DFT results

- Cu3Rh (space group Pm-3m): PET-OMAD-S (machine-learned potential) V/N 12.0 Å^3/atom
- hcp elemental silver (space group P63/mmc, no. 194), -0.5% biaxial strain in the (0001) plane: DFT (PBEsol) V/N 16.6 Å^3/atom [experimental value: unstrained Ag (P63/mmc): volume = 17.81 Å³/atom (diffraction)]
- MgCa3S4 (space group Pm-3m, no. 221): DFT (PBEsol) V/N 21.3 Å^3/atom
- sphalerite zinc(II) selenide, at 1.5 GPa: Stillinger-Weber (force field) V/N 22.2 Å^3/atom [experimental value: ZnSe (F-43m) at ambient pressure: volume = 22.55 Å³/atom (diffraction)]